First-principles data

Ba2SrSn3O9 (P4/mmm) by GGA-PBE → calculated electronic band gap 0.52 eV
KCo₂SbAs (I4mm), uniaxial strain ∥ [001]: -2.25% by LDA → calculated electronic band gap 0.00 eV
Co₄B₃ (C2/c) by GGA-PBEsol → shortest Co nearest-neighbour distance 1.979 Å, longest Co–neighbour distance in the first coordination sphere 2.226 Å
GeSi₂O₆ (C222), pressurized to 12 GPa by PBE0@PBE → calculated electronic band gap 7.53 eV
WMoSe4 (P-6m2), +2.4% biaxial strain in the (0001) plane by GFN1-xTB (tight binding) → volume 20.2 A^3/atom
FeS (F4̄3m) by PW91 → average DOS within approximately ±0.2 eV of the Fermi level 0.779 states/eV per atom, average electron speed at the Fermi level 4.235 10⁵ m/s, DOS spin polarization near E_F 25.09 %, largest local magnetic moment (spin contribution) 0.505 μB; vs measured: FeS (hexagonal): ordered moment = 4 μB (for Fe, neutron diffraction)
Al₆N₅P (P3m1) by PBE+D3 → volume 11.8 A^3/atom
AgIn (C2/m), ε_biax = -1.2% in the (001) plane by GGA-PBEsol → softest optical mode frequency at q = 0 (negative if unstable) 65.44 1/cm
Ca₃VSe₄ (Pm3̄m) by GGA-PBEsol → hole effective mass m_h* harmonically averaged over directions 2.104 m₀, polycrystalline shear modulus in the Voigt-Reuss-Hill approximation 37.46 GPa, aggregate Young's modulus Y (VRH) 92.23 GPa, max. Γ phonon freq. (computed cell) 277.1 1/cm, VRH Poisson's ratio 0.231, longitudinal wave speed c_L in a polycrystal 4.967 km/s
ScBiAl2O6 (P4/mmm) by GGA-PBEsol → volume 10.0 A^3/atom
rock-salt CdTe (Fm3̄m), ε_biax = -4.5% in the (001) plane by GGA-PBEsol → volume 25.3 A^3/atom; vs measured: unstrained CdTe (F-43m): volume = 34.01 Å³/atom (diffraction)
ordered NbAs₀.₇₅P₀.₂₅ (P1), P1 ordering, 44% unlike pairs by r²SCAN → enthalpy of formation -0.87 eV atom⁻¹
24R-SiC (R3m), +1% biaxial strain in the (0001) plane, other dimensions held by GGA-PBEsol → hole effective mass m_h* harmonically averaged over directions 0.611 m₀, E_strain 3.780 meV per atom, average in-plane stress (tensile positive) 5.807 GPa; vs measured: unstrained SiC (phase not stated): hole mass = 1 m_e (mean value)
In4Ga4Se6TeS (Amm2), +1% uniaxial strain along [010] by GGA-PBE → volume 27.3 A^3/atom
Cs₅RbBr₆ (P2/m) by HSE06 → calculated electronic band gap 5.35 eV
HfVN₂ (P4/mmm) by SevenNet-0 (machine-learned potential) → C44 36.97 GPa, VRH Poisson's ratio 0.406, longitudinal wave speed c_L in a polycrystal 5.978 km/s, transverse wave speed c_T in a polycrystalline solid 2.374 km/s, Debye temperature from elastic wave velocities 365.6 K
Y₂Ru₃Ni (R3̄m), (112̄0) biaxial strain, ε_∥ = +3%, ε_⊥ = 0 by PET-OMAD-S (machine-learned potential) → E_strain 28.50 meV per atom, average in-plane stress (tensile positive) 8.499 GPa
MgZn₂O₃ (Cmc2₁), ε_biax = -1% in the (010) plane by GGA-PBE → volume 12.2 A^3/atom
LaIrSi₃ (I4mm), ε_biax = -0.75% in the (110) plane by GGA-PBEsol → average DOS within approximately ±0.2 eV of the Fermi level 0.325 states/eV per atom, E_strain 1.561 meV per atom, average in-plane stress (tensile positive) -1.859 GPa
MgBi₂TiO₆ (R3), (0001) biaxial strain, ε_∥ = +1.6%, ε_⊥ = 0 by LDA → ⟨d_NN⟩ 2.032 Å, shortest O nearest-neighbour distance 1.889 Å, longest O–neighbour distance in the first coordination sphere 2.414 Å
ordered CdS₀.₅Se₀.₅ (P4̄m2) by r2SCAN+rVV10 → C13 53.21 GPa, C33 69.37 GPa, C44 22.49 GPa, VRH Poisson's ratio 0.381, longitudinal wave speed c_L in a polycrystal 3.898 km/s, transverse wave speed c_T in a polycrystalline solid 1.708 km/s
ordered In₀.₅Al₀.₅As (P3m1), uniaxial strain ∥ [0001]: +2.4% by GGA-PBEsol → E_strain 5.095 meV per atom, applied uniaxial stress (σ > 0 for tension) 2.680 GPa
K2TeBrF6 (Fm-3m), at 4 GPa by GGA-PBEsol → volume 20.1 A^3/atom
Ta₃Nb₄N₇ (I4/mmm), ε_biax = -2% in the (001) plane by GGA-PBE → lattice parameter along the a axis 3.047 Å, c 31.80 Å, crystal density 11.39 g/cm³, ⟨d_NN⟩ 2.168 Å, shortest Nb nearest-neighbour distance 2.172 Å, longest Nb–neighbour distance in the first coordination sphere 2.404 Å
Sc₄GeAlC₂ (P6̄m2), uniaxial ε_[0001] = +3%, ε_⊥ = 0 by GGA-PBE → ⟨d_NN⟩ 2.496 Å, shortest Sc nearest-neighbour distance 2.280 Å, longest Sc–neighbour distance in the first coordination sphere 2.281 Å
rock-salt LaTe by LDA (VWN) → average DOS within approximately ±0.2 eV of the Fermi level 0.748 states/eV per atom, average electron speed at the Fermi level 5.955 10⁵ m/s
Ge₂PBr, free-standing 2D crystal, isotropic in-plane strain of +1.2% by HSE06 → calculated minimum direct band gap 1.802 eV
TiGe₂O₆ (C222) by GGA-PBEsol → enthalpy of formation -2.08 eV atom⁻¹
ordered RbCl₀.₈I₀.₂ (P4/mmm), pressurized to 1 GPa by MACE-MPA-0 (machine-learned potential) → volume 36.4 A^3/atom
HfIr₂NiSi₄ (Pm) by GGA-PBEsol → average DOS within approximately ±0.2 eV of the Fermi level 0.513 states/eV per atom
La2ScLuO6 (Pm), -1% uniaxial strain along [001] by GGA-PBE → volume 14.7 A^3/atom
wurtzite AlSb, ε_biax = +1.5% in the (0001) plane by LDA (remark: doubtful) → ⟨ε_∞⟩ 11.80; vs measured: unstrained AlSb (cubic, F-43m): electronic permittivity = 10.2